Simulation summary

Formula; Space group; Case; experimental value; Theory; Remark; Result
hexagonal LaH2F; P6/mmm; -; -; DFT (PBE); -; mean high-frequency relative permittivity 3.828
InAlN2; P3m1; +1.5% biaxial strain in the (0001) plane, other dimensions held; -; DFT (PBE); doubtful; "mean high-frequency relative permittivity 6.524; n∞ (orientational average) 2.554"
trigonal ordered SnS1.5Se0.5; P3m1; 1.5 GPa; -; r²SCAN+D3(BJ); doubtful; mean high-frequency relative permittivity 8.707
orthorhombic OsPAs; Pmn21; 4 GPa; -; DFT (PBE); doubtful; "mean high-frequency relative permittivity 19.09; n∞ (orientational average) 4.370"
half-Heusler TiNiSi; -; +1.6% [111] uniaxial strain, lateral dimensions fixed; -; DFT (PBE); doubtful; "mean high-frequency relative permittivity 21.88; n∞ (orientational average) 4.678"
tetragonal PbTiO2S; P4mm; 10 GPa; -; DFT (PBE); doubtful; mean high-frequency relative permittivity 10.05
wurtzite cadmium sulfide; P63mc; -; electronic permittivity 5.26, refractive index 2.5 (visible spectrum); DFT-LDA; doubtful; "mean high-frequency relative permittivity 6.640; n∞ (orientational average) 2.577"
argutite (germanium dioxide); -; -; electronic permittivity 4.4 (along c), refractive index 2.016 (crystalline, 6-coordinated Ge, at 589 nm, mean over crystal directions if anisotropic); DFT (PBEsol); -; "mean high-frequency relative permittivity 4.381; n∞ (orientational average) 2.093"
monoclinic Sc3Al2InN6; C2/m; -; -; DFT (r2SCAN); doubtful; mean high-frequency relative permittivity 7.794
rock salt lithium bromide; Fm-3m; -; electronic permittivity 3.16 (293 K), refractive index 1.752 (long-wavelength limit, n infinity); DFT (PBEsol); -; "mean high-frequency relative permittivity 3.565; n∞ (orientational average) 1.888; optical anisotropy Δn (ne − no) 0.000"
trigonal K2NaCl3; P-3m1; +1.2% (0001) biaxial strain; -; DFT (PBEsol); -; "mean high-frequency relative permittivity 2.388; n∞ (orientational average) 1.545; optical anisotropy Δn (ne − no) 0.000"
BCT-zinc oxide; -; +1% (001) biaxial strain, out-of-plane dimension fixed; "unstrained ZnO (P63mc): refractive index 2.029 (at 589 nm); unstrained ZnO (wurtzite, P63mc): electronic permittivity 3.75"; DFT (PBE); doubtful; "mean high-frequency relative permittivity 5.306; n∞ (orientational average) 2.303"
tetragonal ordered Sc0.25Ga0.25Al0.5N; P4mm; uniaxial strain ε = -1% along [100]; -; DFT (PBE); doubtful; "mean high-frequency relative permittivity 8.971; n∞ (orientational average) 2.995"
In2Ge2O5; P-3m1; -; -; DFT (r2SCAN); doubtful; "mean high-frequency relative permittivity 7.582; n∞ (orientational average) 2.753"
hexagonal ordered W0.5Mo0.5SeTe; P-6m2; -2.25% (0001) biaxial strain; -; r²SCAN+D3(BJ); doubtful; mean high-frequency relative permittivity 14.58
hexagonal TiSiC2; P63mc; -; -; DFT (PBEsol); doubtful; mean high-frequency relative permittivity 15.13